First-principles data

MoNbSe3Te (P3m1)
functional: DFT-LDA
atomic volume: 21.2 Å^3/atom

ε-Ag3Sn (Pmmn), +1.6% uniaxial strain along [001]
functional: GGA-PBE
maximum first-shell Sn–neighbour separation r_max: 3.066 Å
average transverse strain: -0.670 %

Ge2Bi2Te5 (Cm), +1% equibiaxial strain in (010)
functional: GGA-PBEsol
E_strained − E_unstrained: 1.345 meV per atom
direction-averaged in-plane stress σ_ip (positive for tension): 0.731 GPa

ordered WS1.5Se0.5, two-dimensional crystal
functional: HSE
computed band-gap energy: 2.19 eV

HfSSe, two-dimensional crystal, in-plane ε_xx = ε_yy = +1.6%
functional: r²SCAN
computed direct band gap: 1.384 eV

Ba2TiSnO6 (Pmm2), -0.8% uniaxial strain along [001]
functional: r²SCAN
remark: doubtful
hole effective mass m_h* harmonically averaged over directions: 1.150 mₑ

TaTi (P-6m2)
functional: GGA-PBEsol
electronic density of states near the Fermi level (within about 0.2 eV): 1.536 states/eV per atom
average band velocity magnitude at E_F: 3.051 10⁵ m/s

rutile TiO2 (P42/mnm), +2% uniaxial strain along [001], other dimensions held
functional: rSCAN
E_strained − E_unstrained: 5.961 meV per atom
tension-positive uniaxial stress: 9.738 GPa

BiLiO3 (R-3)
functional: r²SCAN
static dielectric constant κ: 13.3

SrCaSnZrO6 (F-43m)
functional: MS2
remark: doubtful: it includes the strain energy of another functional's geometry
formation energy per atom: -2.80 eV atom⁻¹

LaNiIn2 (Cmmm)
functional: GGA-PBE
electronic density of states near the Fermi level (within about 0.2 eV): 0.713 states/eV per atom

VWZr2O8 (Cmmm), -1% equibiaxial strain in (001)
functional: r²SCAN
length of lattice vector a: 6.653 Å
lattice parameter b: 6.729 Å
c lattice constant: 6.373 Å
mass density: 6.347 g/cm³
average nearest-neighbor distance: 1.969 Å
shortest V–neighbor distance in the first coordination shell: 2.011 Å

omega-Ta (P6/mmm)
functional: rSCAN
computed band-gap energy: 0.00 eV
experiment: Ta (Im-3m): band gap 0 eV (a metal, no gap)

CoMoSi (P-62m)
functional: MACE-MPA-0 (machine-learned potential)
B_0: 262 GPa

Nb5TaN6 (Imm2), -3% uniaxial deformation along [001], cell otherwise fixed
functional: SevenNet-0 (machine-learned potential)
E_strained − E_unstrained: 15.41 meV per atom
tension-positive uniaxial stress: -15.13 GPa

delta-ZrH2 (Fm-3m)
functional: GGA-PBE
remark: doubtful: the cell is unstable against strain in DFT
C11: 89.23 GPa
C12: 155.8 GPa
C44: -32.75 GPa

Mg3Zn5O8 (Pm)
functional: GGA-PBE
atomic volume: 12.3 Å^3/atom

WCs4TeO6 (P3), applied [1-100]–[11-20] shear of +4.5%
functional: DFT-LDA
remark: doubtful
CBM effective mass: 3.42 mₑ

Sr3ZrTi2O9 (P4/mmm)
functional: GGA-PBE
CBM effective mass: 0.66 mₑ

Sn2GeSiO8 (I-4)
functional: GGA-PBEsol
mass density: 6.401 g/cm³
average nearest-neighbor distance: 1.785 Å
length of lattice vector a: 4.754 Å
c lattice constant: 10.70 Å
⟨d⟩ from the Sn site to its 8 NNs: 2.200 Å

NbHfCN (P4/mmm)
functional: LDA+SOC
electronic density of states near the Fermi level (within about 0.2 eV): 0.344 states/eV per atom
average band velocity magnitude at E_F: 8.181 10⁵ m/s

AgMo (Cmmm)
functional: vdW-DF2
remark: doubtful: it relaxed to a cell whose proportions differ from the given one's by over 8%
atomic volume: 18.1 Å^3/atom

Sn2InCuO6 (R3)
functional: MACE-MPA-0 (machine-learned potential)
G_Hill: 46.02 GPa
Hill-averaged Young's modulus: 121.5 GPa
C11: 236.6 GPa
C12: 121.7 GPa
C13: 65.12 GPa
C33: 121.1 GPa

cubic SrTiO3 (Pm-3m), at 5 GPa
functional: rSCAN
computed band-gap energy: 2.27 eV
experiment: SrTiO3 (Pm-3m) at ambient pressure: band gap 3.2 eV (298 K)